Computed values

At the PET-OMat-S (machine-learned potential) level, Ti2PdMnO6 in R3 shows a bulk modulus of 160 GPa.
According to PBE, GaInS3 in R3c has a volume of 20.7 Å³ per atom.
At the PBE level, Ga2MgAs2 in R-3m shows a volume of 22.0 Å³ per atom.
According to PBE, LuGa2AlO6 in Cm has an electron effective mass of 0.30 electron masses.
At the PET-MAD-S 1.6 (machine-learned potential) level, HgRbCl3 in Pm-3m shows a longitudinal speed of sound in a polycrystal of 3.337 km/s, a transverse speed of sound in a polycrystal of 1.683 km/s and an elastic Debye temperature of 181.6 K.
According to r²SCAN, InGa2N3 in P3m1 has a calculated smallest direct gap of 0.805 eV.
According to r²SCAN, ordered Sn0.25Si0.75O2 in Cmmm has a volume of 8.8 Å³ per atom.
At the rVV10 level, NbBiSn2O6 in Pmm2 shows an electron effective mass of 0.60 electron masses.
At the GFN1-xTB (tight binding) level, germanium-III shows a calculated smallest direct gap of 0.701 eV.
Experiment gives unstrained RuAs2 (Pnnm) a volume of 16.61 Å³/atom (diffraction). According to r²SCAN, anduoite (ruthenium diarsenide) (+1% isotropic strain within the (001) plane) has a volume of 17.1 Å³ per atom.
At the PBE level, ordered Cd0.5Zn0.5WO4 in P2 (+2.4% [100] uniaxial strain) shows a calculated smallest direct gap of 2.964 eV.
At the LDA level, ordered Cd0.5Zn0.5Te in R3m (+2% biaxial strain in (0001), no Poisson relaxation) shows a lowest optical phonon at the zone centre (negative if imaginary) of 36.59 cm⁻¹.